With r2SCAN+SOC, we obtain for RhCu [P4mm] (on the lattice of PtCu) a calculated E$_{g}$ of 0.0 eV.
Calculations on AlGaV$_{2}$O$_{8}$ (aluminum gallium vanadium oxide) [Cm, no. 8] with HSE12 yield a calculated E$_{g}$ of 4.5 eV.
Calculations on 2H-ScCuO$_{2}$ [P6$_{3}$/mmc, no. 194] (+2% strain along [0001], no Poisson relaxation) with HSE06 yield a calculated E$_{g}$ of 3.7 eV. Measurements on unstrained ScCuO2 (phase not stated) find a band gap of 3.5 eV.
With rVV10, we obtain for Si4Se7S [P3m1] a calculated E$_{g}$ of 0.3 eV.
With PBEsol, we obtain for double perovskite Rb$_{2}$NaInF$_{6}$ a calculated E$_{g}$ of 5.4 eV.
Calculations on LaYNi$_{8}$Ge$_{2}$ (lanthanum yttrium nickel germanide) [Immm, no. 71] with HSE12 yield a calculated E$_{g}$ of 0.0 eV.
With PBEsol+D3(BJ), we obtain for In$_{3}$BAs$_{4}$ [Pmm2, no. 25] a calculated E$_{g}$ of 0.0 eV.
Calculations on CaLiScIn intermetallic [F$\bar{4}$3m, no. 216] with HSE12s+SOC yield a calculated E$_{g}$ of 0.0 eV.
Calculations on NiAs-type ScTe (biaxially strained by -1% in the (11$\bar{2}$0) plane) with r2SCAN yield a calculated E$_{g}$ of 0.0 eV.
Calculations on BaMgHg$_{2}$Al$_{2}$ intermetallic [P$\bar{3}$m1, no. 164] with AM05 yield a calculated E$_{g}$ of 0.0 eV.
With HSE06, we obtain for Sr$_{6}$ZrO$_{8}$ (strontium zirconium oxide) [Fm$\bar{3}$m, no. 225] (at 4 GPa) a calculated E$_{g}$ of 5.4 eV.
With HSE06, we obtain for Sc$_{3}$Ni$_{2}$Cd intermetallic [P4/mmm, no. 123] a calculated E$_{g}$ of 0.0 eV.
With optB88-vdW, we obtain for Cd$_{4}$HgZnTe$_{6}$ (cadmium mercury zinc telluride) [P3m1, no. 156] (remark: doubtful: the gap is so narrow that the bands may be crossed or inverted) a calculated E$_{g}$ of 0.1 eV.
With PBEsol, we obtain for PbCd$_{2}$Se$_{2}$S [Cm, no. 8] a calculated E$_{g}$ of 1.6 eV.
Calculations on BaRh$_{2}$GaAs (barium rhodium gallium arsenide) [I4mm, no. 107] with HSE06 yield a calculated E$_{g}$ of 0.0 eV.
With HSE06, we obtain for MgZnO2 [Pmc21] a calculated E$_{g}$ of 3.8 eV. As measured, Mg0.5Zn0.5O (alloy) has a band gap of 4.5 eV (film, metastable solid solution).
Calculations on RuRhCdSn [F-43m] (on the lattice of RuRhZnSn) with r2SCAN+rVV10 yield a calculated E$_{g}$ of 0.0 eV.
With HSE06, we obtain for ordered GaP$_{0.4}$As$_{0.6}$ [I$\bar{4}$m2, no. 119] a calculated E$_{g}$ of 1.9 eV. Measurements on GaP0.4As0.6 (alloy, F-43m) find a band gap of 1.91 eV (300 K).
With HSEsol, we obtain for HfZr2Ru3 [P4/mmm] a calculated E$_{g}$ of 0.0 eV.
Calculations on BaLi$_{3}$ intermetallic [Pmmm, no. 47] (in the BaMg$_{3}$ lattice) with HSE06 yield a calculated E$_{g}$ of 0.0 eV.
With r2SCAN0, we obtain for ferroelectric orthorhombic HfO$_{2}$ (biaxially strained by -1% in the (001) plane) a calculated E$_{g}$ of 7.2 eV. As measured, unstrained HfO2 (amorphous) has a band gap of 5.7 eV (electron energy loss spectroscopy).
Calculations on Sr$_{2}$Si$_{3}$Al$_{5}$ [P$\bar{4}$m2, no. 115] with r2SCAN+rVV10 yield a calculated E$_{g}$ of 0.0 eV.
Calculations on ordered Ta$_{3}$Se$_{0.5}$S$_{0.5}$ [Pm$\bar{3}$, no. 200] with LDA yield a calculated E$_{g}$ of 0.0 eV.
Calculations on NbGaBr$_{6}$ (niobium gallium bromide) [R$\bar{3}$, no. 148] with HSE06 yield a calculated E$_{g}$ of 1.2 eV.
Calculations on Ga3B2As5 [I-4m2] with HSE06 yield a calculated E$_{g}$ of 1.0 eV.
With PBEsol+DMFT, we obtain for LaTi$_{3}$ intermetallic [Cmmm, no. 65] a calculated E$_{g}$ of 0.0 eV.
With HSE06, we obtain for CuAg3Ge2Se2Te4 [P1] a calculated E$_{g}$ of 0.5 eV.
With PBEsol, we obtain for NiCr$_{2}$SnO$_{6}$ (nickel chromium tin oxide) [R3, no. 146] a calculated E$_{g}$ of 1.0 eV.
Calculations on CuAlSTe [I2$_{1}$2$_{1}$2$_{1}$, no. 24] with HSE06 yield a calculated E$_{g}$ of 1.8 eV.
Calculations on BeAg2GeS4 [I-4] (applied [110]–[001] shear of +3.38%) with LDA yield a calculated E$_{g}$ of 1.3 eV.
With PBE0+SOC, we obtain for Cd$_{5}$SSe$_{3}$Te [R3m, no. 160] (-1.2% uniaxial deformation along [11$\bar{2}$0]) a calculated E$_{g}$ of 1.1 eV.
With optB88-vdW, we obtain for Rh$_{6}$ZnAgGa$_{4}$ intermetallic [I4/mmm, no. 139] a calculated E$_{g}$ of 0.0 eV.